{"compound": "M'-type lutetium orthotantalate", "system": "+1.5% strain applied along the [010] axis", "method": "r²SCAN", "distance from Ta to its farthest first-shell neighbor [Å]": 2.193, "avg. transverse strain ε_T [%]": -0.250}
{"compound": "rhombohedral CdPSe3", "space_group": "R-3, rhombohedral", "system": "(0001)-plane biaxial strain: +2%, cell clamped out of plane", "method": "PET-OMAD-S+D3(BJ) (machine-learned potential)", "total energy per atom referenced to zero strain [meV/atom]": 6.391, "average in-plane stress (tensile positive) [GPa]": 2.190}
{"compound": "NaCl-type thallium monobromide", "system": "constrained to the TlI lattice", "method": "GGA-PBEsol", "m_h* (harmonic average over directions) [m₀]": 0.500, "measured": "unstrained TlBr (cubic, Pm-3m): hole mass 0.7 m_e (polaron)"}
{"compound": "rhombohedral YLiTe2", "space_group": "R3m, rhombohedral", "method": "PET-OMat-S (machine-learned potential)", "Hill shear modulus [GPa]": 4.15, "E_Hill [GPa]": 11.59, "stiffness matrix element C11 [GPa]": 32.39, "stiffness matrix element C12 [GPa]": 19.97, "stiffness matrix element C13 [GPa]": 13.17, "stiffness matrix element C33 [GPa]": 21.13}
{"compound": "hexagonal Al2Co3Rh3", "space_group": "P-6m2, hexagonal", "method": "SevenNet-l3i5 (machine-learned potential)", "K_0 [GPa]": 187}
{"compound": "rhombohedral Pb2SSe", "space_group": "R-3m, rhombohedral", "method": "GGA-PBE", "remark": "without LO-TO splitting", "highest Γ-point phonon frequency [cm-1]": 182}
{"compound": "CoAu2Ag", "space_group": "Pmm2", "system": "+1% biaxial strain in the (001) plane", "method": "GGA-PBE", "average DOS within approximately ±0.2 eV of the Fermi level [states/eV per atom]": 0.992, "avg. Fermi velocity v_F [10⁵ m/s]": 2.896, "electron spin polarization in an energy window around E_F [%]": -67.49, "largest local magnetic moment (spin contribution) [Bohr magnetons]": 1.842, "total energy per atom referenced to zero strain [meV/atom]": 1.625, "average in-plane stress (tensile positive) [GPa]": 1.351}
{"compound": "rhombohedral Nb6MoN7", "space_group": "R-3m, rhombohedral", "method": "PET-OMat-S (machine-learned potential)", "remark": "without LO-TO splitting", "highest Γ-point phonon frequency [cm-1]": 524}
{"compound": "monoclinic caesium dihydrogen arsenate", "space_group": "P21/m, monoclinic", "system": "+0.5% strain applied along the [100] axis", "method": "HSE06@PBE", "theoretical E_g^dir [eV]": 5.785}
{"compound": "Hg2SSe", "space_group": "P3m1", "system": "-1.2% biaxial strain in the (0001) plane", "method": "MACE-MPA-0 (machine-learned potential)", "lowest zone-centre optic mode frequency (negative when imaginary) [cm-1]": 23.13}
{"compound": "tetragonal vanadium disilicide", "space_group": "I4/mmm, tetragonal", "method": "GGA-PBE", "volume per atom [Å3/atom]": 13, "measured": "VSi2 (P6422): volume 12.82 Å³/atom (diffraction)"}
{"compound": "AuGaSi", "space_group": "F-43m", "method": "GGA-PBE", "lowest zone-centre optic mode frequency (negative when imaginary) [cm-1]": 80.88}
{"compound": "cubic AgScRb2Br6", "space_group": "Fm-3m, cubic", "system": "+3% (111) biaxial strain", "method": "GGA-PBE", "average electron effective mass [m₀]": 0.53}
{"compound": "trigonal WTaN2", "space_group": "P3m1, trigonal", "method": "vdW-DF-C09", "volume per atom [Å3/atom]": 12}
{"compound": "SrCaPb2O6", "space_group": "P4/mmm", "method": "MACE-MPA-0 (machine-learned potential)", "formation energy from the elements [eV/atom]": -1.7}
{"compound": "orthorhombic NiCoB", "space_group": "Fmmm, orthorhombic", "system": "-1.2% (100) biaxial strain", "method": "GGA-PBEsol", "volume per atom [Å3/atom]": 8}
{"compound": "Mg2SnSiO6", "space_group": "R3", "system": "+1.2% uniaxial strain along [0001]", "method": "GGA-PBE", "theoretical band gap [eV]": 3.4}
{"compound": "rhombohedral bismuth antimonide", "space_group": "R3m, rhombohedral", "method": "GGA-PBE", "lattice constant a [Å]": 4.487, "c-axis lattice parameter [Å]": 11.83, "density [g/cc]": 7.988, "mean nearest-neighbour (NN) spacing [Å]": 3.033, "measured": "BiSb (R-3m): density 8.392 g/cm³ (284.15 K, specific gravity of Bi-Sb alloy)"}
{"compound": "orthorhombic AlGa2P2Sb", "space_group": "Imm2, orthorhombic", "method": "GGA-PBEsol", "m_h* (harmonic average over directions) [m₀]": 0.184}
{"compound": "monoclinic hafnium zirconate", "space_group": "P21/c, monoclinic", "method": "DFT-LDA", "volume per atom [Å3/atom]": 12}
{"compound": "2H-zinc monosulfide", "system": "+1% (10-10) biaxial strain", "method": "Stillinger-Weber (force field)", "total energy per atom referenced to zero strain [meV/atom]": 1.167, "average in-plane stress (tensile positive) [GPa]": 0.907}
{"compound": "orthorhombic PdPtFe2", "space_group": "Pmm2, orthorhombic", "method": "DFT-LDA", "average DOS within approximately ±0.4 eV of the Fermi level [states/eV per atom]": 0.866, "electron spin polarization in an energy window around E_F [%]": -45.86, "largest local magnetic moment (spin contribution) [Bohr magnetons]": 3.005}
{"compound": "TiSTe", "system": "nanosheet, both in-plane lattice constants changed by +1%", "method": "r²SCAN", "WF [eV]": 5.0}
{"compound": "orthorhombic Ti3HfSi4", "space_group": "Pmm2, orthorhombic", "method": "PET-MAD-S 1.6 (machine-learned potential)", "formation energy from the elements [eV/atom]": -0.5}
{"compound": "orthorhombic Zr2SrBaO6", "space_group": "Amm2, orthorhombic", "system": "+0.5% (001) biaxial strain", "method": "SevenNet-0 (machine-learned potential)", "total energy per atom referenced to zero strain [meV/atom]": 0.665, "average in-plane stress (tensile positive) [GPa]": 1.400}
{"compound": "BaSn3O4", "system": "sheet, on the lattice of PbSn3O4", "method": "GGA-PBEsol", "remark": "doubtful", "valence band maximum below the vacuum level [eV]": 3.1}
{"compound": "tetragonal iridium(IV) oxide", "space_group": "P42/mnm, tetragonal", "method": "vdW-DF-cx", "formation energy from the elements [eV/atom]": -1.0, "measured": "formation enthalpy -250 kJ/mol"}
{"compound": "B2 RuNb", "space_group": "Pm-3m, cubic", "method": "WC", "volume per atom [Å3/atom]": 16, "measured": "volume 16.14 Å³/atom (diffraction)"}
{"compound": "tetragonal MnBaSb2", "space_group": "I4/mmm, tetragonal", "system": "+2.4% (001) biaxial strain", "method": "GGA-PBE", "remark": "not the ground state", "average DOS within approximately ±0.2 eV of the Fermi level [states/eV per atom]": 0.708, "electron spin polarization in an energy window around E_F [%]": -11.96, "largest local magnetic moment (spin contribution) [Bohr magnetons]": 3.779, "total energy per atom referenced to zero strain [meV/atom]": 5.217, "average in-plane stress (tensile positive) [GPa]": 1.046, "measured": "MnBaSb2 (I4/mmm): ordered moment 3.95 μB (for Mn, at 4 K, by neutron diffraction, on a single crystal)"}
{"compound": "orthorhombic Al3P2As", "space_group": "Pmm2, orthorhombic", "method": "PET-OMat-S+D3(BJ) (machine-learned potential)", "formation energy from the elements [eV/atom]": -0.5}
{"compound": "hexagonal Ba2Ag2PBi", "space_group": "P-6m2, hexagonal", "method": "optB88-vdW", "remark": "doubtful", "average DOS within approximately ±0.2 eV of the Fermi level [states/eV per atom]": 0.076}
{"compound": "TaZr2TiO8", "space_group": "C2/m", "method": "GGA-PBEsol", "magnetic moment per atom [Bohr magnetons per atom]": 0.1}